Simulation summary

rSCAN predicts that B2 CoAl (Pm-3m) has a volume of 11.2 Å³/atom.

r²SCAN predicts that rock-salt TiN (Fm-3m, #225) (+1.6% uniaxial strain along [111], other dimensions held) has a density of states within about 0.2 eV of the Fermi level of 0.406 states/eV per atom and a mean Fermi velocity of 7.290 10⁵ m/s.

GGA-PBE gives Fe3RhN (Pm-3m) (remark: doubtful: the result may owe much to the strain of another method's geometry) a net magnetic moment of 1.43 μB/atom. When Fe3RhN (Pm-3m) is measured, the net moment is 1.66 μB/atom (from the saturation magnetisation).

GGA-PBEsol predicts that tetragonal SrTiO3 (+0.75% biaxial strain in the (001) plane) has an energy relative to the unstrained cell of 1.191 meV/atom and a mean in-plane stress, positive in tension of 2.434 GPa.

HSE06@PBE gives trigonal ordered Mg0.25Zn0.75Te (P3m1, #156) (on the lattice of CdZn3Te4) a calculated band gap of 1.93 eV. Measurements on unstrained Mg0.25Zn0.75Te (alloy, F-43m) find a band gap of 2.4 eV (UV-vis-NIR transmittance).

GGA-PBE predicts that orthorhombic InYB2N4 (Pmm2, #25) has a density of states within about 0.2 eV of the Fermi level of 0.046 states/eV per atom.

LDA gives monoclinic TiTaC2 (C2/m, #12) (+2.25% uniaxial strain along [001]) a density of states within about 0.2 eV of the Fermi level of 0.299 states/eV per atom.

MS2 predicts that tetragonal MgScS2I (I-4m2, #119) (on the lattice of MgScSe2I) has a calculated smallest direct gap of 2.462 eV.